According to r2SCAN meta-GGA, epsilon-NiIn has an E_f of -0.22 eV/atom. Experimentally, NiIn (P6/mmm) has a formation enthalpy of -47.3 kJ/mol (at 298 K).
According to r2SCAN meta-GGA, NaSc2Se3 [P-3m1] has an E_f of -1.84 eV/atom.
According to r2SCAN meta-GGA, Ca2Al3Zr16N21 [R3m] has an E_f of -1.84 eV/atom.
According to vdW-DF-cx, Nb2NiSe6 [P-3m1] has an E_f of -0.69 eV/atom.